Calculated properties

Q: What does SevenNet-0 (machine-learned potential) give for Fe$_5$Ga$_2$Si (space group I4/mmm) ((001) biaxial strain, ε = -1.5%)?
A: The energy relative to the unstrained cell is 1.297 meV/atom and the mean in-plane stress, positive in tension is -0.675 GPa.

Task: estimate the PBEsol result for In$_2$Cu$_2$Sn$_3$ (space group I4/mmm) (remark: without LO-TO splitting).
Answer: top optical phonon 128 cm⁻¹

Q: What does LDA give for Na$_2$MnS$_2$ (space group Ibam) (remark: not the ground state)?
A: The calculated band gap is 0.43 eV.

Task: estimate the r2SCAN result for Y2CuGe6 (space group Amm2).
Answer: lattice constant a 4.090 Å, lattice constant b 4.004 Å, lattice constant c 21.33 Å, density 6.437 g/cm³, mean distance to the nearest neighbour 2.545 Å and shortest distance from Ge to its first shell of neighbours 2.313 Å
In the lab, it shows a = 4.107, b = 3.995, c = 20.937 Å (polycrystal, powder X-ray diffraction, on the paper's own axes).